Calculations on BaIrF6 (R-3m) (+1.5% biaxial strain in the (11-20) plane) with DFT (PBEsol) yield an atomic volume of 14.7 Å^3/atom. As measured, unstrained BaIrF6 (R-3) has a volume of 14.38 Å³/atom (293 K, diffraction).

Calculations on CuAsTe (Pnma) with PET-OMat-S (machine-learned potential) yield an atomic volume of 25.3 Å^3/atom.

Calculations on trigonal PtKO6I (P312, No. 149) with DFT (r2SCAN) yield an atomic volume of 15.6 Å^3/atom.

Calculations on rhombohedral GaCdSbS (R3m, No. 160) with hybrid DFT (HSE06) yield an atomic volume of 27.3 Å^3/atom.

With DFT (r2SCAN), we obtain for rhombohedral MnVF6 (R-3, No. 148) (remark: not the ground state) an atomic volume of 13.1 Å^3/atom.

With hybrid DFT (HSE06), we obtain for Nb2WMoC4 (Cm) an atomic volume of 10.8 Å^3/atom.

With DFT (PBEsol), we obtain for orthorhombic Zn3Se2S (Cmc2_1, No. 36) an atomic volume of 21.3 Å^3/atom.

Calculations on 2H-WSe2 (uniaxially strained by -1.5% along [11-20]) with r2SCAN+D3(BJ) yield an atomic volume of 20.3 Å^3/atom. In experiments on unstrained WSe2 (P63/mmc), the volume is 20.15 Å³/atom (diffraction).

With PBEsol+D3(BJ), we obtain for rhombohedral Hg2Cd3Te5 (R3m, No. 160) an atomic volume of 33.1 Å^3/atom.

Calculations on monoclinic PbSnRh10 (C2/m, No. 12) (uniaxially strained by +2% along [100]) with r2SCAN+SOC yield an atomic volume of 15.0 Å^3/atom.

Calculations on rhombohedral Nb2KCsO6 (R3m, No. 160) with DFT (r2SCAN) yield an atomic volume of 14.1 Å^3/atom.

With DFT (r2SCAN), we obtain for InGa3Al3P7 (R3m) an atomic volume of 21.1 Å^3/atom.

With hybrid DFT (HSE06), we obtain for L12 FeNi3 an atomic volume of 11.3 Å^3/atom. In the lab, it shows a volume of 11.14 Å³/atom (diffraction).

Calculations on Pd2CuGa (P4/mmm) with r2SCAN+rVV10 yield an atomic volume of 13.6 Å^3/atom.

With DFT (r2SCAN), we obtain for D019 Co3Mo an atomic volume of 11.3 Å^3/atom. In the lab, Co3Mo (P63/mmc) shows a volume of 11.69 Å³/atom (diffraction).

Calculations on triclinic GaInCu2Te2Se2 (P1, No. 1) with hybrid DFT (HSE06) yield an atomic volume of 26.2 Å^3/atom.

With SevenNet-l3i5+D3(BJ) (machine-learned potential), we obtain for B3 BeS an atomic volume of 13.9 Å^3/atom.

Calculations on pyrite-type PbO2 (Pa-3, No. 205) with PET-MAD-S 1.6+D3(BJ) (machine-learned potential) yield an atomic volume of 12.8 Å^3/atom. Experiment gives PbO2 (P42/mnm) a volume of 13.87 Å³/atom (diffraction).

Calculations on SnGe3Si6 (R3m) (+2.4% biaxial strain in the (0001) plane) with GFN1-xTB (tight binding) yield an atomic volume of 24.4 Å^3/atom.

Calculations on rhombohedral Sn2CdSrO6 (R3, No. 146) with DFT (PBEsol) yield an atomic volume of 13.8 Å^3/atom.

With PET-MAD-S 1.6 (machine-learned potential), we obtain for tetragonal Nb3TiC2N2 (I4/mmm, No. 139) an atomic volume of 10.8 Å^3/atom.

Calculations on tetragonal HgCd2MgSe4 (I-42m, No. 121) (+1.2% isotropic strain within the (001) plane) with DFT (PBEsol) yield an atomic volume of 27.9 Å^3/atom.

Calculations on trigonal CdS (P3_221, No. 154) with rVV10 yield an atomic volume of 22.6 Å^3/atom. As measured, CdS (F-43m) has a volume of 24.81 Å³/atom (diffraction).

Calculations on TiN (Cm) with DFT (PBEsol) yield an atomic volume of 10.3 Å^3/atom. Experimentally, TiN (Fm-3m) has a volume of 9.49 Å³/atom (diffraction).